Calculated properties

* hcp Co (P63/mmc), -0.8% uniaxial strain along [1-100]: PBEsol+SOC magnetic moment 1.54 μB/atom [measured: unstrained Co (P63/mmc): saturation moment per atom = 1.72 μB (single crystal, Magnetization curves down to 2.4 K)]
* FeNa2GeS4 (C2, #5), 120° spiral spin structure: HSE06 magnetic moment 0.00 μB/atom
* rutile VO2 (P42/mnm), +1.2% shear strain between [110] and [001]: r2SCAN magnetic moment 0.33 μB/atom
* PdPt2Co (P4/mmm, #123), parallel (FM) spin order: WC magnetic moment 0.75 μB/atom